PBE gives Ni₂CuSn [#123] (ordered P4/mmm structure with 33% unlike-atom pairs) a crystallographic density D_x of 9.125 g cm⁻³ and a mean NN distance of 2.591 Å.
PBE gives BaSrZr₂O₆ [#65] a crystallographic density D_x of 5.685 g cm⁻³, a mean NN distance of 2.238 Å, a lattice constant a of 8.322 Å, a b of 8.376 Å, a unit-cell parameter c of 4.219 Å and a mean distance d_avg of the 6 nearest atoms from the Zr site of 2.110 Å.
PBEsol predicts that Hf₃ZrO₈ [#47] has a crystallographic density D_x of 9.836 g cm⁻³, a mean NN distance of 2.175 Å, a lattice constant a of 3.558 Å, a b of 5.032 Å, a unit-cell parameter c of 7.116 Å and a mean distance d_avg of the 8 nearest atoms from the Zr site of 2.189 Å.
PBEsol predicts that CsScNb2O7 [P4/mmm] has a crystallographic density D_x of 4.851 g cm⁻³, a mean NN distance of 2.079 Å, a lattice constant a of 3.827 Å, a unit-cell parameter c of 11.12 Å and a mean distance d_avg of the 12 nearest atoms from the Sc site of 2.579 Å.
PBEsol gives L12 SnPd₃ a crystallographic density D_x of 11.58 g cm⁻³, a mean NN distance of 2.810 Å, a lattice constant a of 3.975 Å and a mean distance d_avg of the 12 nearest atoms from the Sn site of 2.810 Å. When it is measured, a = 3.97 Å (cubic (fcc)).
r2SCAN+rVV10 gives CaH2O2 [P-3m1] a crystallographic density D_x of 2.348 g cm⁻³, a mean NN distance of 1.246 Å, a lattice constant a of 3.572 Å, a unit-cell parameter c of 4.742 Å and a mean distance d_avg of the 6 nearest atoms from the Ca site of 2.362 Å. When CaH2O2 (P-3m1) is measured, the density is 2.24 g/cm³ (293 K) and a = 3.58 Å.
PBEsol gives LaScFe₄ [#216] (under uniaxial strain of +3% in the [001] direction) a crystallographic density D_x of 7.521 g cm⁻³, a mean NN distance of 2.614 Å, a d_min(Fe–first shell) of 2.461 Å, a largest Fe–ligand distance in the first coordination shell of 2.545 Å and an average Poisson strain of -1.031 %.
r2SCAN predicts that SrPb₃ [#221] (biaxially strained by -2% in the (001) plane) has a crystallographic density D_x of 9.559 g cm⁻³, a mean NN distance of 3.471 Å, a d_min(Pb–first shell) of 3.471 Å, a largest Pb–ligand distance in the first coordination shell of 3.544 Å and an out-of-plane strain ε_⊥ for the (001) orientation of 2.093 %.
PBEsol predicts that PbSrFeBiO₆ [#216] (remark: not the ground state) has a crystallographic density D_x of 8.110 g cm⁻³, a mean NN distance of 2.099 Å, a lattice constant a of 8.128 Å and a mean distance d_avg of the 12 nearest atoms from the Pb site of 2.879 Å.
PBEsol gives HfZr₂GeO₈ [#25] a crystallographic density D_x of 7.212 g cm⁻³, a mean NN distance of 2.004 Å, a lattice constant a of 3.504 Å, a b of 3.514 Å, a unit-cell parameter c of 10.50 Å and a mean distance d_avg of the 4 nearest atoms from the Ge site of 1.963 Å.
PBE gives CdZnPb [#187] (under 8 GPa) a crystallographic density D_x of 10.08 g cm⁻³, a mean NN distance of 2.814 Å and an average distance from the Pb site to the atoms in its nearest-neighbour shell of 3.056 Å.
PBEsol gives La2NiTiO6 [P4/mmm] a crystallographic density D_x of 6.923 g cm⁻³, a mean NN distance of 2.063 Å, a lattice constant a of 3.871 Å, a unit-cell parameter c of 7.689 Å and a mean distance d_avg of the 6 nearest atoms from the Ti site of 1.926 Å.
PBEsol predicts that SrZn₅ [#191] has a crystallographic density D_x of 6.445 g cm⁻³, a mean NN distance of 2.701 Å, a lattice constant a of 5.429 Å, a unit-cell parameter c of 4.185 Å and a mean distance d_avg of the 18 nearest atoms from the Sr site of 3.329 Å. As measured, it has a = 5.549, c = 4.283 Å (D2d).
PBE gives AuB₃As₃ [#6] a crystallographic density D_x of 5.774 g cm⁻³, a mean NN distance of 1.905 Å, a lattice constant a of 5.995 Å, a b of 4.142 Å, a unit-cell parameter c of 6.048 Å and a conventional unit-cell parameter β of 119.6 °.
PBE predicts that GaSc₄Al₂N₇ [#107] has a crystallographic density D_x of 4.513 g cm⁻³, a mean NN distance of 2.075 Å, a lattice constant a of 3.129 Å, a unit-cell parameter c of 30.18 Å and a mean distance d_avg of the 6 nearest atoms from the Ga site of 2.166 Å.
r2SCAN gives Zr3Al3C5 [P63/mmc] a crystallographic density D_x of 5.134 g cm⁻³, a mean NN distance of 2.143 Å, a lattice constant a of 3.348 Å, a unit-cell parameter c of 27.63 Å and a mean distance d_avg of the 6 nearest atoms from the Zr site of 2.392 Å. Experiment gives Zr3Al3C5 (P63/mmc) a density of 5.02 g/cm³ (ceramic) and a = 3.347, c = 27.642 Å (powder, X-ray diffraction).
PBE gives TaSiC₂ [#156] a crystallographic density D_x of 7.813 g cm⁻³, a mean NN distance of 1.975 Å, a lattice constant a of 3.227 Å, a unit-cell parameter c of 16.48 Å and a mean distance d_avg of the 4 nearest atoms from the Ta site of 2.074 Å.
PBEsol predicts that Lu₃InN₄ [#15] has a crystallographic density D_x of 11.13 g cm⁻³, a mean NN distance of 2.320 Å, a lattice constant a of 11.46 Å, a b of 6.657 Å, a unit-cell parameter c of 5.765 Å and a conventional unit-cell parameter β of 109.3 °.
PBE predicts that cubic PbTiO₃ (Pmmm prior to relaxation) has a crystallographic density D_x of 8.051 g cm⁻³, a mean NN distance of 2.149 Å, a lattice constant a of 3.969 Å and a d_min(Pb–any atom) of 2.806 Å. As measured, PbTiO3 (Pm-3m) has a = 3.97 Å (cubic). As measured, PbTiO3 (P4mm) has a density of 7.9 g/cm³ (single crystal).
PBE gives Co₃Ga₂Sn₂ [#8] a crystallographic density D_x of 8.028 g cm⁻³, a mean NN distance of 2.469 Å, a lattice constant a of 11.89 Å, a b of 3.974 Å, a unit-cell parameter c of 5.082 Å and a conventional unit-cell parameter β of 107.4 °.
PBEsol gives ScInGa₂O₆ [#146] a crystallographic density D_x of 6.050 g cm⁻³, a mean NN distance of 1.970 Å, a lattice constant a of 5.221 Å, a unit-cell parameter c of 13.79 Å and a mean distance d_avg of the 6 nearest atoms from the In site of 2.181 Å.
PBE predicts that In₄NAs₃ [#160] has a crystallographic density D_x of 5.565 g cm⁻³, a mean NN distance of 2.491 Å, a lattice constant a of 4.180 Å, a unit-cell parameter c of 41.29 Å and an average distance from the In site to the atoms in its nearest-neighbour shell of 2.560 Å.
PBEsol predicts that NaKMnF₄ [#107] has a crystallographic density D_x of 2.954 g cm⁻³, a mean NN distance of 2.157 Å, a lattice constant a of 4.167 Å, a unit-cell parameter c of 12.50 Å and a mean distance d_avg of the 9 nearest atoms from the Na site of 2.779 Å.
PBE predicts that TiCoIrAl [#47] has a crystallographic density D_x of 9.973 g cm⁻³, a mean NN distance of 2.606 Å, a lattice constant a of 3.306 Å, a b of 4.031 Å, a unit-cell parameter c of 4.074 Å and a mean distance d_avg of the 12 nearest atoms from the Ir site of 2.698 Å.